DFT results

LaPS (space group Pnma, #62) was studied in r2SCAN, where its position of the strongest infrared absorption band equals 223 1/cm, its highest infrared intensity among the vibrational modes equals 339 km/mol, its sum of IR intensities equals 1166 km/mol and its ω_LO,max equals 385 1/cm. Within r2SCAN, AgZnPO₄ (space group P2₁/c, #14) is found to have a position of the strongest infrared absorption band of 1001 1/cm, a highest infrared intensity among the vibrational modes of 853 km/mol, a sum of IR intensities of 3826 km/mol and an ω_LO,max of 1108 1/cm. Sc₄SbN₃ (space group P6₃/mmc, #194) (at 300 K) was studied in r2SCAN, where its median heat-carrier speed in the most thermally conductive direction equals 2.2 km s⁻¹ and its median heat-carrier lifetime in the most thermally conductive direction equals 4.3 ps. Within r2SCAN, MgAl₂GeN₄ (space group I-42m, #121) is found to have a square of the largest thickness-shear coupling factor k of 2.7 %, a maximum e_31,f of 0.66 C m⁻² and an energy-harvesting figure of merit FOM_max of 5.7 GPa. Mg₆SeS₅ (space group C2/m, #12) was studied in r2SCAN, where its ε(0) equals 15.3. Within r²SCAN + spin-orbit coupling, electrons in La₃YO₆ (space group Ia-3, #206) is found to have a Seebeck coefficient S at T = 900 K and doping concentration 1e+18 cm⁻³ of -586 uV/K, a Seebeck coefficient S at T = 900 K and doping concentration 1e+19 cm⁻³ of -389 uV/K, a Seebeck coefficient S at T = 900 K and doping concentration 1e+20 cm⁻³ of -201 uV/K and a Seebeck coefficient S at T = 900 K and doping concentration 1e+21 cm⁻³ of -54 uV/K. ordered PbZr₀.₂Ti₀.₈O₃ (space group Cmm2, #35) was studied in r2SCAN (remark: signs depend on the cell's orientation), where its piezo coefficient d15 equals 75.7 pC/N, its piezo coefficient d24 equals 72.3 pC/N, its piezo coefficient d31 equals -18.7 pC/N, its piezo coefficient d32 equals -18.5 pC/N and its piezo coefficient d33 equals 100 pC/N. Within r²SCAN+U, CaMnF6 (space group C2/m) (remark: has imaginary modes; without LO-TO splitting) is found to have a highest Γ-point phonon frequency of 642 1/cm. Holes in Mg₃Al₁₄O₂₄ (space group Cm, #8) was studied in r²SCAN + spin-orbit coupling (remark: The holes are so heavy that they may hop rather than move in bands, which the calculation assumes), where its (S²σ/τ)_max at T = 300 K equals 3.7 ×10¹⁰ W/(m K² s), its (S²σ/τ)_max at T = 600 K equals 3.2 ×10¹⁰ W/(m K² s) and its (S²σ/τ)_max at T = 900 K equals 2.8 ×10¹⁰ W/(m K² s). HoAgTe₂ (space group P-42₁m, #113) was studied in r²SCAN+rVV10, where its max. phonon frequency equals 170 1/cm, its ω_LO,max at Γ equals 169 1/cm, its mean phonon frequency equals 93 1/cm, its equivalent Debye temperature for the first phonon frequency moment equals 179 K, its largest phonon band gap equals 0 1/cm and its zero-point vibrational energy equals 17.4 meV/atom. Within r2SCAN, B13C2 (space group R-3m) is found to have a square root of the per-axis mean-square displacement (MSD) of B at 298 K of 0.060 Å and a square root of the per-axis mean-square displacement (MSD) of C at 298 K of 0.056 Å. Within r2SCAN, BaLa₂IrO₆(O₂) (space group P2/m, #10) (at 600 K) is found to have an a-axis lattice thermal conductivity of a single 100 nm grain of 1.5 W/m-K, a lattice thermal conductivity along the b axis within a single 100 nm grain of 1.9 W/m-K and an intragranular κ_lat along the c axis (grain size 100 nm) of 1.2 W/m-K. Within r²SCAN+rVV10 and HSE06, Cs₂PuO₂Cl₄ (space group C2/m, #12) is found to have an electronic part of the relative permittivity (ε_el) of 2.80, a vibrational part of the static dielectric constant of 2.45, an optical index n of 1.67, a n_max − n_min of 0.100, a R (below E_g) of 0.063 and an α_e of 22.7 Å³ per formula unit. Within HSE06 + spin-orbit coupling, holes in BaYCuTeSe₂ (space group Cmcm, #63) is found to have a Seebeck coefficient S at T = 900 K and doping concentration 1e+18 cm⁻³ of 587 uV/K, a Seebeck coefficient S at T = 900 K and doping concentration 1e+19 cm⁻³ of 391 uV/K, a Seebeck coefficient S at T = 900 K and doping concentration 1e+20 cm⁻³ of 208 uV/K and a Seebeck coefficient S at T = 900 K and doping concentration 1e+21 cm⁻³ of 74 uV/K. CaPtIrO₆ (space group P-31c, #163) (at 300 K) was studied in r2SCAN, where its phonon frequency below which 50% of the heat is carried for a grain size of 100 nm equals 97 1/cm and its phonon frequency below which 90% of the heat is carried for a grain size of 100 nm equals 178 1/cm. Within r2SCAN, MgGa₂SnN₄ (space group I-42m, #121) is found to have a powder d_eff of 4.47 pm/V, a d_max for E(2ω) ∥ E(ω) of 6.11 pm/V and a nonlinear optical Miller delta δ_M of 0.042 pm/V. Within r²SCAN+rVV10, AsP (space group R-3m, #166) (at 300 K) is found to have an ω at 50% κ_ph accumulation of 91 1/cm and an ω at 90% κ_ph accumulation of 140 1/cm. Cs₂MoBrCl₅ (space group I4mm, #107) was studied in r²SCAN+U+rVV10, where its max. phonon frequency equals 348 1/cm, its ω_LO,max at Γ equals 348 1/cm, its mean phonon frequency equals 139 1/cm, its equivalent Debye temperature for the first phonon frequency moment equals 266 K, its largest phonon band gap equals 47 1/cm and its zero-point vibrational energy equals 25.8 meV/atom. Within r2SCAN, CaZnSi₂O₆ clinopyroxene (at 600 K) is found to have a lattice component of thermal conductivity (κ_l) of 3.1 W/m-K, an isotopically pure κ_ph of 3.1 W/m-K, a lattice thermal conductivity at a grain size of 100 nm of 2.8 W/m-K, a lattice component of thermal diffusivity of 0.93 mm²/s, an isochoric volumetric heat capacity of 3.29 MJ/(m³ K) and a specific-heat-weighted anharmonic phonon linewidth in percent of frequency of 4.1. Within r²SCAN+rVV10, C₆H₁₆Cl₂N₂ (space group P2₁/c, #14) is found to have a vibrational Helmholtz free energy at 50 K of 245 meV/atom, a vibrational Helmholtz free energy at 100 K of 244 meV/atom, a vibrational Helmholtz free energy at 200 K of 238 meV/atom, a vibrational Helmholtz free energy at 298 K of 230 meV/atom, a vibrational Helmholtz free energy at 600 K of 190 meV/atom and a vibrational Helmholtz free energy at 1000 K of 103 meV/atom. PbAs2O6 (space group P-31m) was studied in r2SCAN, where its first-neighbor distance r(As–O) equals 1.84 Å and its first-neighbor distance r(Pb–O) equals 2.55 Å. Within r2SCAN, MgZr₂ (space group R-3m, #166) is found to have a plasma frequency ω_p of 3.5 eV, a r.m.s. band velocity at the Fermi level of 0.50 ×10⁶ m/s, a total density of states at E_F (spin up + spin down) of 0.44 per eV per atom, an electron-phonon interaction constant λ_el-ph of 0.54, a transport electron-phonon coupling constant of 0.62 and a median phonon energy weighted by α_tr²F(ω)/ω of 10 meV. Na₃AgO₂ (space group Ibam, #72) was studied in r2SCAN, where its average volume per atom equals 14.4 A^3/atom. When Na3AgO2 (Ibam) is measured, the volume is 14.74 Å³/atom (diffraction). LiNd₂HO₃ (space group Immm, #71) was studied in r2SCAN (remark: 4f levels left out), where its theoretical minimum vertical gap between the valence and conduction bands equals 3.36 eV.